Simulation summary

In5N2PAs2 (#44) | LDA (remark: doubtful: it includes the strain energy of another functional's geometry) | E_form: -0.08 eV per atom
AgBaSbSe3 (#11), (010)-oriented surface, d_slab = 6.3 Å | PBEsol | ionisation energy: 4.44 eV
wurtzite GaAs (P63mc), Sb substituting for Ga, 1 in 18 | PBEsol (remark: doubtful) | ΔE_sub: 2.07 eV
ZrTa2Ir2Ga2 (R-3m) | PET-OMat-S (machine-learned potential) | C44: 64.93 GPa | VRH Poisson's ratio: 0.305 | longitudinal sound velocity vl (polycrystalline): 4.228 km/s | vt (polycrystal): 2.238 km/s | Debye temperature (elastic): 281.6 K
Zn8Co4Hf (#12), neutral H interstitial (H_i), simulation box of 26 atoms | r²SCAN | maximum host-atom displacement Δr_max: 0.125 Å
MgScRhZn (F-43m) | LDA | DOS within ~0.4 eV of EF: 0.625 states/eV per atom
Cd7S4Se2Te (#160), neutral S on the Se site (S_Se) (site 2 of 2), pure-element reservoirs, 42-atom supercell | LDA (remark: doubtful: it includes the strain energy of another functional's geometry) | formation energy E_f: -0.18 eV
Al2InSb3 (#5), (100)-oriented surface, d_slab = 20.0 Å | MS-PBEl (remark: doubtful: it includes the strain energy of another functional's geometry) | surface energy: 0.49 J/m²
cesium hexabromouranate(IV) (Cs2UBr6) (#225) | PBEsol+U (remark: doubtful) | DOS within ~0.4 eV of EF: 0.468 states/eV per atom | DOS spin polarization near EF: 100 %
FeSn2 (Fmmm), Mn substituting for Sn (site 2 of 2), 1 in 24 | r²SCAN | DOS within ~0.4 eV of EF: 0.403 states/eV per atom | DOS spin polarization near EF: 2.22 % | net magnetic moment of the simulation cell (spin only): 4.307 μ_B | largest atomic spin magnetic moment: 4.059 μ_B
AlWO4 (#14) | PET-MAD-S 1.6 (machine-learned potential) | cell volume per atom: 10.1 Å³ per atom [observed: AlWO4 (C2/m): volume = 9.78 Å³/atom (diffraction)]
SnSc3CN (#164), neutral Sc on the Sn site (Sc_Sn), pure-element reservoirs, 36-atom supercell | PET-MAD-S 1.6 (machine-learned potential) | formation energy E_f: 1.32 eV
ordered Mg0.8Zn0.2Ag, (110)-oriented slab, ~9 Å thick, outermost Mg replaced by Cd | optB88-vdW | work function: 4.45 eV
Bi2Ni3Se2 (#199), neutral vacant Ni site (Va_Ni), pure-element reservoirs, 28-atom supercell | HSE06 (remark: doubtful: it includes the strain energy of another functional's geometry) | formation energy E_f: 0.75 eV
InCu3Ag2 (#8), (010)-oriented surface, d_slab = 6.1 Å | optB88-vdW | work function: 4.23 eV
Ga3Al3Sb2PAs3 (Cm) | LDA | mixing energy relative to GaAlPAs and GaAlSbAs in the R3m structure: -0.834 meV atom⁻¹
ZnP2 (Pna21), (100) surface, 13.8 Å film | PBEsol+D3(BJ) | surface energy: 0.94 J/m²
Al3NiNb2 (#194), neutral Al on the Ni site (Al_Ni), pure-element reservoirs, 36-atom supercell | HSE06 (remark: doubtful: it includes the strain energy of another functional's geometry) | formation energy E_f: 0.65 eV
cubic boron arsenide, Cd incorporated on the B sublattice (Cd_B), substitution level 1/27 | v2-sregTM | calculated largest energy gap near the Fermi level: 0.796 eV | calculated gap between the highest occupied and lowest unoccupied levels: 0.000 eV [observed: undoped BAs (cubic, F-43m): band gap = 1.81 eV]
BiSb2Te4 (#166) | vdW-DF2 (remark: doubtful) | DOS within ~0.4 eV of EF: 0.461 states/eV per atom
Ga2CaSiN4 (#121), neutral N self-interstitial (N_i), simulation box of 32 atoms | DSH | calculated largest energy gap near the Fermi level: 2.888 eV | calculated gap between the highest occupied and lowest unoccupied levels: 2.888 eV | net magnetic moment of the simulation cell (spin only): 1 μ_B | largest atomic spin magnetic moment: 0.370 μ_B
NbTa2Ti3GeSi2 (#38) | r²SCAN | Ta–neighbour distance averaged over the 11 closest atoms: 2.873 Å
BaSeS (#9) | PBEsol (remark: doubtful) | mean high-frequency relative permittivity: 6.902 | long-wavelength index of refraction (isotropic average): 2.627
WPt2Ni2 (C2/m), neutral Ni vacancy, 30-atom cell | LDA | DOS within ~0.4 eV of EF: 0.852 states/eV per atom
AlCrF6 (#148) | r²SCAN | net magnetization: 0.38 μ_B/atom
Cu2Ag (#8), neutral vacant Ag site (Va_Ag) (site 1 of 3), in the copper-rich limit, using a cell of 36 atoms | PBEsol | formation energy E_f: 1.19 eV
BiCuSr (#187), (11-20)-oriented surface, d_slab = 4.5 Å | PET-OMAD-S (machine-learned potential) | surface energy: 0.68 J/m²
V5Cr4Zn (P4/mmm) | r²SCAN | DOS within ~0.2 eV of EF: 0.838 states/eV per atom
Sr2Rh4CuSb3 (P-4m2), neutral Rh vacancy (site 3 of 3), 30-atom cell, from the pure elements | r2SCAN+SOC (remark: doubtful: it includes the strain energy of another functional's geometry) | formation energy E_f: 0.57 eV
In4S3Se2Te (#8) | HSE06+D3(BJ) | DOS within ~0.4 eV of EF: 0.032 states/eV per atom
BaGa2Si2 (Cmcm), (100) surface, 6.4 Å film | HSE06 | calculated energy band gap: 0.00 eV
wurtzite-derived zinc silicon nitride, In incorporated on the Zn sublattice (In_Zn), substitution level 1/8 | r²SCAN | ΔE_sub: 3.16 eV